DFT results

B1 scandium nitride, biaxially strained by +1.6% in the (001) plane; PBEsol (remark: without LO-TO splitting); highest phonon wavenumber at q = 0 (without LO–TO splitting) 335 cm^-1 [experimental value: ScN (Fm-3m): highest zone-centre phonon 340.7 cm⁻¹ (film, spectroscopic ellipsometry)]
TaCo2Ag (No. 225), lattice fixed to that of TaRu2Ag; SCAN; average electron speed at the Fermi level 3.575 10⁵ m/s; largest local spin magnetic moment μ_spin 1.827 μ_B
Ge4S7Se (P3m1); MACE-MPA-0+D3(BJ) (machine-learned potential); cell volume per atom 20.2 Å^3/atom
LiLaIn6 (No. 123), ε_[110] = +3%, uniaxial; PBEsol (remark: doubtful: the k-mesh, or the interpolation on it, may be too coarse); total energy per atom referenced to zero strain 2.122 meV/atom; σ_uniaxial (tensile > 0) 1.292 GPa